DFT results

hexagonal lithium silver oxide LiAgO in #187 by DFT-r2SCAN -> density 5.63 g/cm³, energy above competing phases 105 meV/atom, cohesive energy 3.45 eV/atom
rhombohedral ZnCN2 in #160 by DFT-r2SCAN -> volume 12.2 Å³ per atom [measured: ZnCN2 (I-42d): volume = 13.16 Å³/atom (293 K, diffraction)]
orthorhombic Zr-Zn compound Zr7Zn in #42 by DFT-PBEsol -> resistivity at 300 K of a square wire 8 nm wide 148.2 μΩ cm
Li4TiGeO6 in Cm by DFT-r2SCAN -> density 3.13 g/cm³, cohesive energy 5.12 eV/atom
rhombohedral CaNH in #160 by DFT-PBEsol -> density 2.78 g/cm³
tetragonal Na-Ca-Pd-Bi compound Na2CaPdBi4 in #129 by r2SCAN+rVV10 -> formation energy -0.49 eV per atom
orthorhombic barium cadmium arsenide Ba2CdAs2 in #36, temperature: 300 by Boltzmann equation in PET-MAD, on a structure that the potential relaxed and DFT didn't -> mean lattice thermal conductivity at 300 K by the Boltzmann equation in a learned potential 1.17 W/(m K), lattice thermal conductivity in its best direction at 300 K by the Boltzmann equation in a learned potential 1.62 W/(m K), lattice thermal conductivity in its worst direction at 300 K by the Boltzmann equation in a learned potential 0.81 W/(m K), ratio of the best direction's lattice thermal conductivity to the worst's at 300 K by the Boltzmann equation in a learned potential 2.01, mean lattice thermal conductivity with one isotope of each element at 300 K by the Boltzmann equation in a learned potential 1.17 W/(m K), mean width of the phonons, as a share of their frequency, at 300 K by the Boltzmann equation in a learned potential 2.7 %
hexagonal sodium hydride NaH in #194 by DFT-r2SCAN -> net magnetic moment 0.00 μB per atom
hexagonal Zr-Cd-Pb compound Zr5CdPb3 in #193 by DFT-r2SCAN -> net magnetic moment 0.00 μB per atom
monoclinic SrCaO4 in #13 by DFT-HSE06 -> theoretical band gap 5.19 eV
LaIrH3 in Cmcm, no spin by DFT-r2SCAN -> volume 11.7 Å³ per atom
monoclinic barium uranium oxide Ba2UO5 in #15, temperature: 300 by Boltzmann equation in PET-OMat, on a structure that the potential relaxed and DFT didn't -> share of the lattice thermal conductivity that is tunnelling between modes at 300 K by the Boltzmann equation in a learned potential 10 %, share of the heat-carrying phonons' scattering that is by four-phonon collisions at 300 K by the Boltzmann equation in a learned potential 6 %, free path beyond which half of the heat is carried at 300 K by the Boltzmann equation in a learned potential 21.5 nm
tetragonal lithium protactinium phosphide LiPaP2 in #141 by r2SCAN+rVV10 -> volume 22.4 Å³ per atom
tetragonal holmium chromium oxide HoCrO4 in #88 by DFT-r2SCAN (remark: 4f moments left out; the magnetic order is undecided) -> net magnetic moment 0.17 μB per atom
tetragonal palladium gallium selenide PdGa2Se4 in #87 by DD-r2SCANH with spin-orbit coupling -> theoretical band gap 2.15 eV
rhombohedral bismuth titanium sulfide BiTiS2 in #166 by DFT-r2SCAN -> mean ε2 of the transitions between bands from 800 to 2500 nm 20.3, mean absorption of a small sphere in water from 700 to 1350 nm 9.0 μm² per μm³, mean absorption of a small sphere in water from 400 to 700 nm 23.6 μm² per μm³
tetragonal zirconium silicide Zr2Si in #140 by r2SCAN+rVV10 -> share of sunlight that a flat surface absorbs 44 %, plasmonic quality −ε1/ε2 at 633 nm 0.00, reflectance at 633 nm 54 %
rhombohedral scandium niobium carbide Sc6Nb2C5 in #166 by DFT (LDA) -> density 4.55 g/cm³, states at Fermi level 0.63 per eV per atom
monoclinic potassium nickel phosphide K3Ni2P2 in #12 by r2SCAN+rVV10, from the Fermi surface -> mean plasma frequency 1.95 eV
K3Nb2Cl15 in C2 by r2SCAN+rVV10 -> formation energy -1.67 eV per atom
LaSe2 in P21/c by DFT-HSE06 -> theoretical least direct gap 1.24 eV
ZrTiSe4 in P2/m by r2SCAN+D4 -> density 5.20 g/cm³, energy above competing phases 20 meV/atom
hexagonal AgDy3SiSe7 in #173 by r2SCAN+rVV10 (remark: 4f levels left out) -> theoretical least direct gap 2.12 eV
triclinic BiCsSbF7 in #1 by DFT-r2SCAN -> net magnetic moment 0.00 μB per atom